Simulation summary

| Crystal | Symmetry | Case | Method | Remark | Result | experiment |
|---|---|---|---|---|---|---|
| BeB2S4 | Pna21 | - | GW (G0W0@r2SCAN) | - | theoretical E_gap 3.76 eV | - |
| AgISeSn | No. 156 | - | r2SCAN | - | theoretical E_gap 1.58 eV | - |
| double perovskite Ba2CaO6W | No. 225 | - | r2SCAN | - | formation enthalpy -3.07 eV per atom | - |
| BeLiN | No. 62 | - | r2SCAN+rVV10 | - | cell volume per atom 8.6 Å^3/atom | BeLiN (P21/c): volume 8.58 Å³/atom (diffraction) |
| CaPdAu | Pnma | - | r2SCAN | - | solar absorptance of a flat surface 46 %; localized surface plasmon resonance quality factor −ε1/ε2 at 555 nm 0.12; reflectance (555 nm) 53 %; luminous transmittance in daylight (10 nm film) 35 %; polarization contrast in reflectance at 555 nm 7 points | - |
| F15Hf3Na4 | No. 148 | - | r2SCAN | the magnetic order is undecided | maximum local magnetic moment 0.12 Bohr magnetons; net magnetization 0.04 T; abs((N_↑ − N_↓)/(N_↑ + N_↓)) at EF 100 % | - |
| Cs2F6Si | No. 225 | - | r2SCAN | - | magnetic moment 0.00 Bohr magnetons per atom | - |
| Sr2Pb | Pnma | temperature: 300 | Boltzmann equation in PET-MAD, on a structure that the potential relaxed and DFT didn't | - | mean phonon thermal conductivity κph at 300 K from the Peierls-Boltzmann equation with a learned interatomic potential 0.94 W/mK; lattice contribution to the thermal conductivity at 300 K, maximum over all directions (Boltzmann transport, machine-learnt potential) 1.03 W/mK; MLIP-BTE phonon thermal conductivity at 300 K, minimised over all directions 0.86 W/mK; ratio of κL along the most conductive direction to that along the least conductive at 300 K (Boltzmann transport, ML interatomic potential) 1.20; mean lattice contribution to the thermal conductivity at 300 K with all elements monoisotopic (Boltzmann equation, machine-learnt potential) 0.94 W/mK; average phonon broadening relative to mode frequency at 300 K from the BTE with a machine-learning force field 2.1 % | - |
| Bi2Ti3As2O12 | R3 | - | G0W0@r2SCAN (with r2SCAN's spin-orbit coupling added) | - | theoretical minimum direct band gap (G0W0+SOC) 3.93 eV; theoretical G0W0+SOC direct–fundamental gap difference 0.14 eV | - |
| B2BaP4 | No. 5 | - | r2SCAN+rVV10 | - | min ω_opt(Γ) 91 cm⁻¹; highest Γ-point phonon frequency including LO–TO splitting 694 cm⁻¹ | - |
| CaGeIrSi2 | No. 107 | - | r2SCAN | - | magnetic moment 0.00 Bohr magnetons per atom | - |
| CaI2 | Fd-3m | - | r2SCAN+rVV10 | - | cell volume per atom 40.9 Å^3/atom | - |
| Al2Be2Y | No. 139 | - | r2SCAN | - | magnetic moment 0.00 Bohr magnetons per atom | - |
| HPSrZn | No. 129 | - | r2SCAN, harmonic | - | band-edge frequency ratio f_upper/f_lower of the first phononic bandgap calculated with r2SCAN (1 if no gap exists) 1.26; highest phonon frequency calculated with r2SCAN 1064 cm⁻¹; lowest zone-center optical phonon frequency from r2SCAN (imaginary modes shown as negative) 82 cm⁻¹; average vibrational frequency of Sr (r2SCAN) 116 cm⁻¹; r2SCAN rms vibrational amplitude of Sr per Cartesian direction at 298 K 0.095 Å; r2SCAN rms vibrational amplitude of Sr per Cartesian direction at 0 K 0.0431 Å | - |
| Li3Sn | No. 225 | - | r2SCAN, harmonic | - | lowest zone-center optical phonon frequency from r2SCAN (imaginary modes shown as negative) 208 cm⁻¹; highest Γ-point phonon frequency without LO-TO splitting (r2SCAN) 360 cm⁻¹; r2SCAN frequency of the softest cell-doubling mode (imaginary shown as negative) 67 cm⁻¹; frequency of the most unstable phonon mode from r2SCAN (negative, or 0 if all modes are stable) 0 cm⁻¹; highest phonon frequency calculated with r2SCAN 381 cm⁻¹; r²SCAN mean phonon frequency 239 cm⁻¹ | - |
| Cu2Zr | No. 191 | - | a learned potential, Reuss's bound at 300 K, on a structure that the potential relaxed and DFT didn't | - | MLIP-predicted bulk modulus (Reuss average) at 300 K 116.4 GPa | - |